First-principles data

According to MACE-MPA-0+D3(BJ) (machine-learned potential), VIn3O4Cl4 (Fmm2) has a minimum optical phonon frequency ω_min at the Γ point (imaginary modes negative) of 67.83 cm⁻¹.
According to MACE-MPA-0 (machine-learned potential), C15 LaRh2 (Fd-3m) has a heat of formation of -0.70 eV per atom.
According to PBEsol, NaLiTe (F-43m) has a single-crystal elastic constant C44 of 9.43 GPa, a VRH Poisson's ratio of 0.303, an aggregate compressional wave velocity V_P of 3.414 km/s, a polycrystalline shear wave velocity of 1.815 km/s and a Debye temperature (elastic) of 200.2 K.
At the PBEsol level, Ni6Ga4AlIn (I4/mmm) (remark: without LO-TO splitting) shows a highest Γ-point phonon frequency of 267 cm⁻¹.
At the MS2 level, ZrRuSi2 (R-3m) shows an electronic DOS in a window of about ±0.2 eV centered on the Fermi energy of 0.403 states/eV per atom and an average band velocity magnitude at E_F of 4.398 10⁵ m/s.
According to r2SCAN, ZrTiCu (Imma) has a ρ_calc of 6.527 g/cm³, an average nearest-neighbor distance of 2.759 angstrom, a unit cell dimension a of 5.313 angstrom, a b-axis lattice constant of 5.317 angstrom, a c-axis lattice parameter of 7.300 angstrom and an average of the 12 shortest interatomic distances from the Cu site of 2.859 angstrom.
According to MACE-MPA-0 (machine-learned potential), NbNi3 (Pm-3m) has a minimum optical phonon frequency ω_min at the Γ point (imaginary modes negative) of 127.7 cm⁻¹.
At the rVV10 level, ReMoS3Te (P3m1) (P = 6 GPa) shows a minimum optical phonon frequency ω_min at the Γ point (imaginary modes negative) of 36.91 cm⁻¹.
According to PBEsol+DMFT, CoI3 (R-3) (P = 3 GPa) has a calculated VBM–CBM gap of 0.43 eV.
According to HSE06, FeSi (P6/mmm) (remark: doubtful) has a spin polarisation in the vicinity of the Fermi level of 23.24 %.
According to r2SCAN, Ca4Pt (Pm-3m) has a unit cell dimension a of 5.660 angstrom, a ρ_calc of 3.255 g/cm³ and an average nearest-neighbor distance of 3.064 angstrom.
According to HSE06, Sc2Ru3Ga (Cmmm) has a minimum optical phonon frequency ω_min at the Γ point (imaginary modes negative) of 118.8 cm⁻¹.
According to r2SCAN, NaCl-type YAs has a VRH Poisson's ratio of 0.215, an aggregate compressional wave velocity V_P of 5.363 km/s, a polycrystalline shear wave velocity of 3.229 km/s and a Debye temperature (elastic) of 365.1 K.
At the HSE06 level, LaCu2Ge2 (I4/mmm) shows a calculated VBM–CBM gap of 0.00 eV.
According to PBEsol, ordered CdSe0.25S0.5Te0.25 (Pm) has a volume of 27.7 Å³/atom.
According to PET-OMAD-S (machine-learned potential), K2Mg2Si2O7 (P-31m) has a volume of 11.3 Å³/atom.
According to HSE06, Cd2Hg3ZnS6 (Cm) has a calculated VBM–CBM gap of 1.25 eV.
According to SevenNet-l3i5 (machine-learned potential), ScZrRh2 (Fm-3m) has a volume of 17.6 Å³/atom.
At the Stillinger-Weber (force field) level, ordered Hg0.2Cd0.8Se0.2Te0.8 (R3m) (under biaxial strain of +0.75% in the (0001) plane) shows a minimum optical phonon frequency ω_min at the Γ point (imaginary modes negative) of 28.28 cm⁻¹.
At the HSE06 level, LaHg3Al (I4mm) (+0.5% biaxial strain in the (001) plane) shows a calculated VBM–CBM gap of 0.00 eV.
At the r2SCAN level, Eu2PdCuP2 (P-6m2) shows a polycrystalline shear wave velocity of 2.553 km/s and a Debye temperature (elastic) of 310.7 K.
According to HSE06, ScN (P-6m2) (remark: without LO-TO splitting) has a highest Γ-point phonon frequency of 337 cm⁻¹. In experiments on ScN (Fm-3m), the highest zone-centre phonon is 340.7 cm⁻¹ (film, spectroscopic ellipsometry).
According to r2SCAN, ordered InAs0.6Sb0.4 (R3m) (remark: doubtful) has a c-axis κ_lat at 300 K of 10.16 W/m-K.
At the WC level, Ag3As (Pm-3m) shows a volume of 29.6 Å³/atom.
At the HSEsol level, ordered Cd0.25Zn0.75Se0.5Te0.5 (R3m) shows a calculated VBM–CBM gap of 0.85 eV.
At the vdW-DF-cx level, Ti3Sn (Pm-3m) (+0.5% uniaxial strain along [111]) shows a minimum optical phonon frequency ω_min at the Γ point (imaginary modes negative) of 163.1 cm⁻¹.
At the HSE03 level, Ti5Pd (Cmmm) shows a volume of 16.4 Å³/atom.
According to HSE06, tetragonal PbTiO3 (P4mm) (+2.25% [001]/[100] shear strain) has a calculated minimum vertical band gap of 4.003 eV.
According to r2SCAN, SiS2 (Pna21) (+1.5% biaxial strain in the (001) plane) (remark: without LO-TO splitting) has a highest Γ-point phonon frequency of 568 cm⁻¹. Experimentally, unstrained SiS2 (bulk chain structure of edge-sharing tetrahedra, Ibam) has a highest zone-centre phonon of 630 cm⁻¹ (Raman).
According to HISS, MgSbSe2I (C2/m) (+0.8% axial strain in the [100] direction) has a calculated VBM–CBM gap of 2.20 eV.
At the PBEsol level, TiNi6In (P4/mmm) (on the lattice of VNi6In) shows an electronic DOS in a window of about ±0.2 eV centered on the Fermi energy of 0.803 states/eV per atom.
According to vdW-DF-cx, Ti5MoCo4 (P4/mmm) (under biaxial strain of -1.5% in the (110) plane) has an electronic DOS in a window of about ±0.2 eV centered on the Fermi energy of 0.990 states/eV per atom.